First-principles data

formula & symmetry & experiment & theory & remark & result \\
\hline
Bi2Sb3As3O12 & P-1 & - & HSE06 hybrid DFT & - & calculated direct gap E_g^dir 3.65 eV \\
CuBS2 & I-42d & band gap = 3.61 eV (powder, UV-Vis diffuse reflectance) & HSE06 hybrid DFT & - & calculated direct gap E_g^dir 2.74 eV; mass density 4.06 g/cc; energy above the lowest-energy combination of other phases -47 meV atom⁻¹ \\
AsNdOZn & #129 & band gap = 1.9 eV (optical) & HSE06 hybrid DFT & 4f levels left out & calculated direct gap E_g^dir 1.61 eV; calculated SOC-corrected band gap 1.50 eV \\
scheelite strontium tungstate & #88 & - & HSE06 hybrid DFT & - & calculated direct gap E_g^dir 6.05 eV; calculated SOC-corrected band gap 6.01 eV \\
calcium nitride fluoride & #141 & - & HSE06 hybrid DFT & - & calculated direct gap E_g^dir 3.11 eV; mass density 3.04 g/cc; energy above the lowest-energy combination of other phases -58 meV atom⁻¹ \\
cubic BAs & F-43m & smallest direct gap = 4.12 eV (298 K, ellipsometry), band gap = 1.8 eV (approximate value) & HSE06 hybrid DFT & - & calculated direct gap E_g^dir 4.11 eV; calculated SOC-corrected band gap 1.75 eV \\
pyrite-type magnesium ditelluride & #205 & - & r2SCAN+rVV10 & - & calculated direct gap E_g^dir 1.33 eV \\
Ga2MgN4Si & #121 & - & HSE06 hybrid DFT & - & calculated direct gap E_g^dir 4.41 eV \\